First-principles data

InMn3N (Pm-3m, no. 221) by PET-OMat-S (machine-learned potential) -> volume per atom 12.3 Å3/atom
Cs2KInI6 (Fm-3m), +1.2% biaxial strain in the (001) plane by PBE -> volume per atom 49.1 Å3/atom
RbFePBr (Cc), +3% uniaxial strain along [001] by PBEsol (remark: doubtful) -> volume per atom 26.6 Å3/atom
TaK3O8 (I-42m, no. 121) by PET-OMAD-S (machine-learned potential) -> volume per atom 15.0 Å3/atom
BaMo2As2 (I4/mmm) by MACE-MPA-0 (machine-learned potential) -> volume per atom 22.2 Å3/atom
zinc silicon nitride (P3m1, no. 156) by MACE-MPA-0 (machine-learned potential) -> volume per atom 10.9 Å3/atom
Pd2Pt (Fmmm, no. 69) by PBEsol -> volume per atom 14.7 Å3/atom
Al3PAsSb (P3m1, no. 156) by PET-OMAD-S (machine-learned potential) -> volume per atom 23.9 Å3/atom
Al3GaSc4N8 (Pm, no. 6), uniaxially strained by -1% along [100] by PBEsol -> volume per atom 9.9 Å3/atom
alpha-zirconium by PBEsol -> volume per atom 22.5 Å3/atom; vs lab value: volume = 23.28 Å³/atom (diffraction)
thortveitite-type manganese(II) pyrophosphate (C2/m, no. 12), -0.5% (100) biaxial strain by LDA -> volume per atom 11.0 Å3/atom; vs lab value: unstrained Mn2P2O7 (C2/m): volume = 11.45 Å³/atom (diffraction)
cuprite (copper(I) oxide) by PBE -> volume per atom 13.4 Å3/atom; vs lab value: volume = 12.96 Å³/atom (diffraction)
SnTiTe4 (P2/m, no. 10), uniaxially strained by +1% along [010] by PBE+D3(BJ) -> volume per atom 28.8 Å3/atom
WHfO5 (I4mm, no. 107) by r²SCAN -> volume per atom 19.2 Å3/atom
ZrHfCl4F4 (P2, no. 3) by LDA -> volume per atom 18.7 Å3/atom
AuPd6Mg (P4/mmm, no. 123) by PBEsol -> volume per atom 15.0 Å3/atom